DFT results

| compound | symmetry | case | method | remark | result | measured |
|---|---|---|---|---|---|---|
| CaBiAlO4 | C2/m | - | r2SCAN+D3(BJ) | doubtful: it includes the strain energy of another functional's geometry | formation enthalpy -2.48 eV/atom | - |
| Ba3Sc4O9 | #166 | lattice parameters set to Ba3Lu4O9 values | LDA | - | calculated smallest direct gap 3.178 eV | - |
| L12 PtPd3 | Pm-3m | - | PET-OMat-S (machine-learned potential) | without LO-TO splitting | ω_max(Γ) 208 cm⁻¹ | - |
| scandium oxide | #71 | - | SevenNet-l3i5 (machine-learned potential) | - | mean atomic volume 12.8 Å³/atom | Sc2O3 (Ia-3): volume = 11.92 Å³/atom (diffraction) |